rhombohedral graphite (C) (R-3m), sheet, 2 layers; LDA; workfunction 4.53 eV; vs experiment: C (graphene monolayer, P63/mmc): work function = 4.4 eV (monolayer, UPS)
(0001) Mo₂WNb₂ surface (R3̄m, No. 166), 13.8 Å film; PBE; workfunction 3.44 eV
(100) FeB-type titanium monosilicide surface (Pnma, No. 62), 16.3 Å film; LDA; workfunction 3.19 eV
InGa4Sb5 (R3m), (11-20) surface, 6.6 Å film; PBEsol (remark: doubtful); workfunction 4.60 eV
(100) Ag₂SrSi₂ surface (I4/mmm, No. 139), 8.8 Å film; r2SCAN+D3(BJ); workfunction 3.83 eV
tetragonal LaC2 (I4/mmm), (110) surface, 8.4 Å film; LDA; workfunction 2.88 eV
(112̄0) InHg surface (R3̄m, No. 166), 9.3 Å film; PBE; workfunction 3.89 eV
(100) PdPtSi₂ surface (Pmn2₁, No. 31), 3.5 Å film; PBE; workfunction 4.84 eV
palladium diselenide (PdSe₂) (Pa3̄, No. 205), (010) slab, 6.3 Å film; PBEsol; workfunction 5.04 eV; vs experiment: PdSe2 (puckered pentagonal layered, Pbca): work function = 4.88 eV (film, 20 layers, Kelvin probe force microscopy)
FeSi, (001) film, about 9 Å thick, with Ru for the outermost Fe; r2SCAN+rVV10 (remark: doubtful); workfunction 4.39 eV
HfSeTe (P3m1, No. 156), sheet, 2 layers; PBE+D3(BJ) (remark: doubtful); workfunction 4.84 eV
eta-AuSn4 (Ccce), (001) surface, 9.8 Å film; r2SCAN; workfunction 4.45 eV
(100) Ag₃Mg surface (I4/mmm, No. 139), 8.1 Å film; PBE; workfunction 4.09 eV
Rh3Co2Al5 (C2/m), (100) surface, 12.0 Å film; PBE; workfunction 4.53 eV
TaW2, (001) film, about 14 Å thick ({110} on the underlying cubic axes), with Mo for the outermost W; AM05; workfunction 4.16 eV
(100) MnCaSi surface (P4/nmm, No. 129), 9.7 Å film; LDA; workfunction 3.56 eV